First-principles data

Compound; Symmetry; Functional; Density of states within about 0.4 eV of the Fermi energy [states/eV per atom]; Spin polarisation near the Fermi level [%]; Highest spin moment of any atom [μ_B]; MAE per atom (> 0 for easy axis) [meV per atom]; Magnetocrystalline anisotropy energy per unit volume (positive values favor an easy axis) [MJ/m³]; Orbital magnetic moment μL of the most magnetic species [μ_B]; experimental value
Fe₃Ge; Pm3̄n; DFT-LDA; 0.897; 2.57; 2.036; 0.000; 0.000; 0.051; Fe3Ge (Pm-3m): ordered moment = 2.2 μB (for Fe, by magnetisation measurements)